First-principles data

Sr$_2$ZnPAs(100) surface (Cmc2$_1$, orthorhombic), 8.4 Å film
functional: HSE06
computed min. direct gap: 1.186 eV

CaSnTeO$_6$(11$\bar{2}$0) surface (P312, trigonal), 7.9 Å film
functional: HISS
computed min. direct gap: 3.980 eV

RhPCl$_2$ (P3m1, trigonal), isolated sheet, 3 layers
functional: HISS
computed min. direct gap: 2.655 eV

CaTl$_2$I$_4$ (C2/m, monoclinic)
functional: PBEsol
computed min. direct gap: 2.616 eV

Cd$_5$HgTe$_6$(100) surface (C2, monoclinic), 6.9 Å film
functional: HSE06
computed min. direct gap: 2.056 eV

Sr$_2$Zn$_3$O$_5$, thin film exposing the (010) face, about 8 Å thick (on the ordered crystal's own axes)
functional: LDA
computed min. direct gap: 1.715 eV

BeZnTe$_2$(010) surface (Cm, monoclinic), 4.1 Å film
functional: PBEsol
computed min. direct gap: 2.645 eV

wolframite InNbO$_4$
functional: PBEsol
computed min. direct gap: 3.402 eV

GeAs$_2$ (Pbam, orthorhombic)
functional: HSEsol
computed min. direct gap: 1.209 eV
measured: band gap = 1.06 eV

stannite Ag$_2$CdGeSe$_4$
functional: HISS+SOC
computed min. direct gap: 1.160 eV

AgPbI$_3$ (Cmc2$_1$, orthorhombic)
functional: r²SCAN+D3(BJ)
computed min. direct gap: 2.651 eV

BaSiO3 (P212121), (001) surface, 6.2 Å film
functional: HSE06
computed min. direct gap: 5.308 eV

RbIn4I5 (I4/m), (100) surface, 10.9 Å film
functional: r2SCAN
computed min. direct gap: 2.432 eV

Y$_2$Ge$_3$N$_4$O$_3$(100) surface (P$\bar{4}$2$_1$m, tetragonal), 7.8 Å film
functional: HSE06
computed min. direct gap: 2.034 eV

HgZn2Se3 (Cc), (010) surface, 6.2 Å film
functional: HSE03
computed min. direct gap: 2.112 eV

scheelite ZrGeO$_4$(101) surface, 8.8 Å film
functional: HSE06
computed min. direct gap: 5.209 eV

CsThS$_2$F (P2$_1$/m, monoclinic)
functional: HSE06
computed min. direct gap: 3.958 eV

BaSe2O5 (C2/c), sheet, 2 layers
functional: HSE06+D3
computed min. direct gap: 4.696 eV

HgAsP(11$\bar{2}$0) surface (R3m, rhombohedral), 8.7 Å film
functional: HISS+SOC
computed min. direct gap: 0.368 eV

AgBO$_2$(001) surface (C2/c, monoclinic), 7.6 Å film
functional: GW (G₀W₀@r²SCAN)
computed min. direct gap: 5.013 eV

GaB2P3 (Imm2), (100) surface, 8.4 Å film
functional: HSE06
computed min. direct gap: 1.488 eV

RbAgHgSe$_2$(010) surface (C2/m, monoclinic), 8.8 Å film
functional: HSE06
computed min. direct gap: 2.018 eV

Lu$_2$TiO$_5$ (Cmcm, orthorhombic)
functional: HSE06
computed min. direct gap: 4.943 eV

Fr$_5$HF$_4$(001) surface (I4/m, tetragonal), 9.2 Å film
functional: HISS
computed min. direct gap: 3.600 eV